DFT results

| Formula | Symmetry | Case | Method | Remark | Result | observed |
|---|---|---|---|---|---|---|
| Pd3In (3 1 1) | Pm-3m | 3.6 Å film | r²SCAN+SOC | doubtful: it includes the strain energy of another functional's geometry | specific surface energy 1.55 J/m² | - |
| RbNaHg2Br6 | R-3 | - | HSE06 hybrid DFT | - | computed E_g 3.30 eV | - |
| MgAg5Bi2Se8 | I-4m2 | far pair | rev-vdW-DF2 | - | DOS near E_F (about ±0.4 eV) 0.533 states/eV per atom | - |
| Co4Al5Si | C2/m | (010) surface, 5.9 Å film | r²SCAN-L | - | DOS near E_F (about ±0.2 eV) 0.713 states/eV per atom | - |
| ZnIn2SnO6 | R3 | substitutional Bi on the Sn site (Bi_Sn), 1 in 7 | r²SCAN+rVV10 | doubtful: the moment doesn't fit the electron count, so bands are partly filled on this k-mesh | total spin moment m_s of the cell 0.750 Bohr magnetons; highest spin magnetic moment among all atomic sites 0.123 Bohr magnetons | - |
| BaCaSn (0 0 1) | Pnma | 19.1 Å film | GGA-PBEsol | - | EA 2.13 eV | - |
| Al6C3N2 | R-3m | substitutional In on the Al site (In_Al) (next to 1 N), 16.7% In | r2SCAN meta-GGA | - | computed highest occupied to lowest unoccupied eigenvalue gap 0.184 eV | - |
| Na2ZrSe3 | C2/m | - | GGA-PBEsol | - | unit-cell parameter a 6.886 Å; b-axis length 11.95 Å; unit-cell edge length c 7.215 Å; density 4.421 g/cc; average nearest-neighbor distance 2.752 Å; conventional unit-cell parameter β 108.8 ° | a = 6.952, b = 12.01, c = 7.257 Å (single crystal, single-crystal X-ray diffraction, on the paper's own axes) |
| Zr3O (10-10) | R-3c | 6.5 Å film | SevenNet-0 (machine-learned potential) | - | specific surface energy 1.56 J/m² | - |
| Ti2NbAl9 (0 0 1) | Immm | 17.2 Å film | r2SCAN meta-GGA | - | DOS near E_F (about ±0.2 eV) 0.446 states/eV per atom | - |
| Tl4Br3At | Cmmm | substitutional Cd on the Tl site (Cd_Tl) (next to 2 At and 4 Br), 1 in 16 | DFT-LDA | doubtful: it includes the strain energy of another functional's geometry | substitutional energy 1.27 eV | - |
| PtAuGa2 | Pmc21 | - | WC | - | DOS near E_F (about ±0.4 eV) 0.278 states/eV per atom | - |
| GaAlSe3 | Cmc2_1 | 2D slab, 2 layers | r²SCAN+D4 | - | VBM depth below vacuum 6.37 eV | - |
| Mg2BrI3 | Pm | 2D slab, 2 layers | r²SCAN+D3(BJ) | - | EA 2.40 eV | - |
| ICl | Cmcm | - | r²SCAN+D3(BJ) | - | unit-cell parameter a 6.840 Å; b-axis length 4.904 Å; unit-cell edge length c 8.274 Å | - |
| GaAl3As2PBi | Cm | - | PET-OMAD-S (machine-learned potential) | - | heat of formation -0.24 eV atom⁻¹ | - |
| TiIrCuAl (1 1 0) | F-43m | 8.5 Å film | vdW-DF-cx | - | DOS near E_F (about ±0.2 eV) 0.725 states/eV per atom | - |
| ZrFe3B2 | P6/mmm | substitutional Ga on the B site (Ga_B), 1 in 12 | r2SCAN meta-GGA | - | DOS near E_F (about ±0.4 eV) 0.649 states/eV per atom; spin polarisation in the vicinity of the Fermi level -46.45 %; total spin moment m_s of the cell 20.72 Bohr magnetons; highest spin magnetic moment among all atomic sites 1.547 Bohr magnetons | - |
| Zr2Cu2Ga3 | P2_1/m | neutral H at an interstitial site (H_i), 28-atom cell, from the pure elements | SOGGA | doubtful: it includes the strain energy of another functional's geometry | defect formation enthalpy ΔH_f -0.31 eV | - |
| Ga5Al3Sb8 | Cmm2 | - | r2SCAN meta-GGA | - | unit-cell parameter a 8.697 Å; b-axis length 8.698 Å; unit-cell edge length c 12.30 Å | - |
| In3GaSe3S | Pm | 2D slab, 2 layers | DFT-LDA | - | hole effective mass m_h* harmonically averaged over directions 3.550 m_0 | - |
| Ti2CrSi2 | P4/mbm | - | SevenNet-0 (machine-learned potential) | - | second-order elastic constant C44 82.12 GPa; highest Γ-point phonon frequency of the simulation cell 486.0 1/cm; Poisson's ratio (Hill) 0.346; longitudinal acoustic velocity (polycrystalline average) 7.172 km/s; polycrystalline shear wave velocity 3.478 km/s; elastic Debye temperature θ_D 480.2 K | - |
| MgTlO6I | P312 | neutral Tl interstitial, 27-atom cell, from the pure elements | r2SCAN meta-GGA | - | defect formation enthalpy ΔH_f 3.28 eV | - |
| LiMgPdSn-type MnFeCoSi | - | - | r²SCAN-L | doubtful: it includes the strain energy of another functional's geometry | energy of mixing ΔE_mix (reference states: Mn2CoSi and Fe2CoSi, both in space group F-43m) -24.95 meV per atom | - |